DFT results

Crystal & Symmetry & System & Functional & Volume [Å³/atom] & experiment \\
\hline
TiTaMnNi & F-43m & -1% biaxial strain in the (001) plane & HSE & 14 & - \\
Ga2AlNP2 & I-4m2 & -3% uniaxial strain along [001] & PBEsol+D3(BJ) & 16 & - \\
rhombohedral carbon dioxide & R-3m, #166 & under 3 GPa pressure & r²SCAN+D3(BJ) & 12 & CO2 (Pa-3) at ambient pressure: volume 14.82 Å³/atom (150 K, diffraction) \\
tetragonal Pt2AgCu3 & P4/mmm, #123 & - & r²SCAN+D3(BJ) & 13 & - \\
Ca4Ga2Al & R-3m & - & r²SCAN-L & 27 & - \\
LuBiO3 & R-3 & at 2 GPa & PET-MAD-S 1.6 (machine-learned potential) & 15 & - \\
cubic Pt7Au & Fm-3m, #225 & - & TM & 15 & - \\
orthorhombic TaMo & Cmmm, #65 & - & PET-OMAD-S (machine-learned potential) & 16 & - \\
orthorhombic VCu & Cmmm, #65 & - & r²SCAN & 13 & - \\
trigonal NbSi2C3 & P3m1, #156 & - & GGA-PBEsol & 12 & - \\
hexagonal Mg5ZnO6 & P-6m2, #187 & under 4 GPa pressure & rigid-ion Morse (force field) & 11 & - \\
monoclinic CuSn & P2_1/m, #11 & - & SevenNet-l3i5 (machine-learned potential) & 19 & CuSn (P63/mmc): volume 19.33 Å³/atom (diffraction) \\
Nb2InC & R3m & - & PET-MAD-S 1.6 (machine-learned potential) & 16 & - \\
trigonal ordered Sc0.5In0.5N & P3m1, #156 & under 8 GPa pressure & PET-OMat-S (machine-learned potential) & 14 & - \\
tetragonal PdSi2 & I4/mcm, #140 & - & HSE & 15 & - \\
rhombohedral BaSr2Tl3Sn3H3 & R3, #146 & - & r²SCAN & 26 & - \\